Calculated properties

MgCoO$_{2}$ (No. 47), -2% (100) biaxial strain
functional: PET-OMat-S (machine-learned potential)
total energy per atom referenced to zero strain: 7.987 meV per atom
mean in-plane stress (negative in compression): -6.659 GPa

WC-type VN
functional: DFT (PBE)
remark: doubtful
density of electronic states g(E) within roughly 0.2 eV on either side of the Fermi level: 0.156 states/eV per atom

Ru
functional: AM05
K$_{0}$: 354 GPa
lab value: bulk modulus 321 GPa

pyrite-type PdSe$_{2}$, +1.2% uniaxial strain parallel to [001]
functional: rev-vdW-DF2
crystallographic density D$_{x}$: 7.259 g/cm³
mean NN distance: 2.507 angstrom
smallest first-neighbour distance of palladium: 2.593 angstrom
longest Pd–X distance (X = first-shell neighbor): 2.630 angstrom
mean lateral strain ε$_{lat}$: -0.492 %
lab value: unstrained PdSe2 (distorted pyrite-type orthorhombic, Pbca): density 6.77 g/cm³

Ag$_{2}$PbO$_{2}$ (No. 15), -3% (001) biaxial strain
functional: DFT (PBE)
calculated minimum direct energy gap: 1.564 eV

FeCl$_{2}$ (No. 136)
functional: DFT (PBE)
remark: not the ground state
crystallographic density D$_{x}$: 3.344 g/cm³
mean NN distance: 2.439 angstrom
unit-cell parameter a: 5.939 angstrom
c-axis length: 3.569 angstrom
mean Cl-site bond distance (CN = 3): 2.472 angstrom
lab value: FeCl2 (hexagonal, R-3m): density 3.16 g/cm³ (298 K)

Cs2TlBiI6 (Fm-3m)
functional: HSE06@PBE
calculated E$_{gap}$: 1.78 eV

Pb$_{3}$F$_{5}$Br (No. 36), at a pressure of 4.5 GPa
functional: DFT-LDA
remark: doubtful
electron band mass: 0.74 m_e

alpha-WSnO$_{4}$
functional: DFT (PBEsol)
unit-cell parameter a: 5.580 angstrom
unit-cell edge length b: 11.74 angstrom
c-axis length: 4.981 angstrom
crystallographic density D$_{x}$: 7.459 g/cm³
mean NN distance: 1.912 angstrom
smallest first-neighbour distance of tin: 2.190 angstrom
lab value: a = 5.627, b = 11.649, c = 4.997 Å (diffraction, on the paper's own axes)

Al2TeSe, sheet
functional: CHGNet 0.3.0+D3(BJ) (machine-learned potential)
lowest zone-center optical phonon frequency (negative if imaginary): 22.81 cm^-1

AlBN$_{2}$ (No. 156)
functional: DFT (r2SCAN)
calculated E$_{gap}$: 2.15 eV

rock salt GaAs
functional: SevenNet-0 (machine-learned potential)
average volume per atom: 19.2 A^3/atom
lab value: GaAs (F-43m): volume 22.59 Å³/atom (diffraction)